First-principles data

GeSi2N4 (R3m) by DFT (PBE) -> a-axis length 5.620 Å, c 13.84 Å
In2PAs (#6), Ga_In (site 6 of 6), 1 in 12 by DFT (PBEsol) -> a-axis length 7.286 Å, length of lattice vector b 4.205 Å, c 10.31 Å, average of the 4 shortest interatomic distances from the doping site 2.451 Å, atomic volume change ΔΩ/Ω0 -1.697 %
CoNi2S4 (I41/amd), Ag substituting for Co, 1 in 4 by DFT (PBE) -> a-axis length 6.713 Å, c 9.568 Å, average of the 4 shortest interatomic distances from the doping site 2.414 Å, atomic volume change ΔΩ/Ω0 4.215 %
Ta4Co2N (#227), Mn_Co, 1 in 8 by DFT (PBE) -> a-axis length 11.60 Å, average of the 12 shortest interatomic distances from the doping site 2.754 Å, atomic volume change ΔΩ/Ω0 0.064 %
PdZnAl4 (#23), under -1.2% of biaxial strain in the (100) plane by DFT (PBE) -> a-axis length 4.961 Å, length of lattice vector b 6.162 Å, c 6.296 Å
GaBSb2 (#156), Si_B (site 1 of 2), 1 in 18 by DFT (PBEsol) -> a-axis length 3.994 Å, c 13.34 Å, average of the 4 shortest interatomic distances from the doping site 2.640 Å, atomic volume change ΔΩ/Ω0 1.214 %
LaNi2Ge2 (#139) by DFT (PBEsol) -> a-axis length 4.157 Å, c 9.769 Å, ρ 7.900 g cm⁻³, average nearest-neighbor distance ⟨dNN⟩ 2.533 Å, shortest interatomic distance 2.365 Å; vs measured: a = 4.187, c = 9.918 Å (CeAl2Ga2 type)
Pb2ZrTiO6 (lead zirconate titanate 50/50) (#99), Sb_Ti, 1 in 4 by DFT (PBEsol) -> a-axis length 4.036 Å, c 8.311 Å, average distance from the dopant site to its nearest neighbor 1.930 Å, atomic volume change ΔΩ/Ω0 0.841 %
Mg2GeSiN4 (#7) by DFT (PBE) -> a-axis length 5.129 Å, length of lattice vector b 6.590 Å, c 5.425 Å
TiMoN2 (#164) by DFT (LDA) -> a-axis length 2.813 Å, c 5.495 Å, ρ 7.576 g cm⁻³, average nearest-neighbor distance ⟨dNN⟩ 2.114 Å, shortest interatomic distance 2.100 Å
rhombohedral germanium(II) telluride by DFT (PBE) -> a-axis length 4.219 Å, c 10.86 Å, ρ 5.957 g cm⁻³, average nearest-neighbor distance ⟨dNN⟩ 2.847 Å, shortest interatomic distance 2.847 Å; vs measured: a = 4.16, c = 10.677 Å (powder XRD), density = 6.14 g/cm³
ScAl5N6 (#146) by DFT (PBE) -> a-axis length 5.571 Å, c 15.07 Å
Si5GeSn4 (#8), Sb_Sn (next to 2 Ge and 2 Si), 12.5% Sb by DFT (r2SCAN) -> a-axis length 21.66 Å, length of lattice vector b 4.227 Å, c 5.834 Å, average of the 4 shortest interatomic distances from the doping site 2.662 Å, atomic volume change ΔΩ/Ω0 0.480 %
NaSi2 (P4132) by DFT (r2SCAN) -> a-axis length 6.362 Å
HfZrNbN3 (#5), Ta_Zr, 1 in 5 by DFT (PBE) -> a-axis length 5.504 Å, length of lattice vector b 9.644 Å, c 3.185 Å, average of the 6 shortest interatomic distances from the doping site 2.233 Å, atomic volume change ΔΩ/Ω0 -0.746 %
MgScSe2I (#119), Ti_Sc, 1 in 5 by DFT (r2SCAN) -> a-axis length 4.308 Å, c 15.84 Å, average of the 4 shortest interatomic distances from the doping site 2.487 Å, atomic volume change ΔΩ/Ω0 -0.905 %
CdZnSSe (#156) by DFT (PBEsol) -> a-axis length 4.047 Å, c 6.649 Å, ρ 5.085 g cm⁻³, average nearest-neighbor distance ⟨dNN⟩ 2.402 Å, shortest interatomic distance 2.316 Å
BaSrHfZrO6 (#123) by DFT (PBEsol) -> a-axis length 4.143 Å, c 16.57 Å
rock-salt scandium(III) nitride, S_N, 1 in 16 by DFT (PBEsol) -> a-axis length 4.518 Å, average of the 6 shortest interatomic distances from the doping site 2.402 Å, atomic volume change ΔΩ/Ω0 3.050 %
ZrTiN2 (#166), O_N (next to 3 Ti and 3 Zr), 1 in 16 by DFT (PBE) -> a-axis length 3.137 Å, c 30.65 Å, average of the 6 shortest interatomic distances from the doping site 2.293 Å, atomic volume change ΔΩ/Ω0 0.202 %
hexagonal perovskite caesium magnesium chloride, Ba_Cs, 1 in 6 by DFT (PBE) -> a-axis length 7.422 Å, c 6.310 Å, average of the 12 shortest interatomic distances from the doping site 3.739 Å, atomic volume change ΔΩ/Ω0 0.148 %
MAX-phase Ti2AlN, S_N, 1 in 8 by DFT (PBEsol) -> a-axis length 3.004 Å, c 13.58 Å, average of the 6 shortest interatomic distances from the doping site 2.228 Å, atomic volume change ΔΩ/Ω0 3.027 %
Al2PAs (#160), under -1.2% of biaxial strain in the (0001) plane ({111} on the underlying cubic axes) by DFT (PBEsol) -> a-axis length 3.894 Å, c 19.45 Å
ThB6 (thorium hexaboride) (#221), La_Th, 1 in 4 by DFT (r2SCAN) -> a-axis length 4.118 Å, average of the 24 shortest interatomic distances from the doping site 3.029 Å, atomic volume change ΔΩ/Ω0 0.712 %
AlGa2N3 (#42) by rVV10 (remark: doubtful) -> a-axis length 6.294 Å
Na2LiN3C3O3 (#8) by DFT (PBE) -> a-axis length 6.195 Å, length of lattice vector b 10.75 Å, c 5.423 Å
InAl3N4 (P3m1) by DFT (PBEsol) -> a-axis length 3.206 Å, c 20.92 Å
Ta2Ga3, (100) surface slab, about 10 Å thick ({310} on the underlying cubic axes) by DFT (PBE) -> a-axis length 4.024 Å, length of lattice vector b 6.417 Å, average nearest-neighbor distance ⟨dNN⟩ 2.724 Å, geometric thickness (center to center of the outermost atoms) 8.743 Å
D019 Ti3In (#194) by DFT (PBEsol) -> a-axis length 5.834 Å, c 4.733 Å; vs measured: a = 5.92 Å (D0_19 (Ni3Sn type), 298 K, X-ray diffraction)
TiS2 (titanium disulphide) (#164) by PBE+D3(BJ) -> a-axis length 3.356 Å, c 5.512 Å, ρ 3.458 g cm⁻³, average nearest-neighbor distance ⟨dNN⟩ 2.408 Å, mean interlayer distance 5.512 Å; vs measured: a = 3.407, c = 5.695 Å (CdI2 type, single crystal, X-ray diffraction), density = 3.22 g/cm³ (hexagonal)
Co2HfSi2 (#139) by DFT (PBEsol) -> a-axis length 3.689 Å, c 9.522 Å, ρ 9.035 g cm⁻³, average nearest-neighbor distance ⟨dNN⟩ 2.342 Å, shortest interatomic distance 2.214 Å
Co (Fm-3m) by DFT (PBE) (remark: doubtful) -> a-axis length 3.454 Å, ρ 9.496 g cm⁻³, average nearest-neighbor distance ⟨dNN⟩ 2.443 Å, shortest interatomic distance 2.443 Å; vs measured: a = 3.561 Å (cubic), density = 8.79 g/cm³ (cubic, X-ray)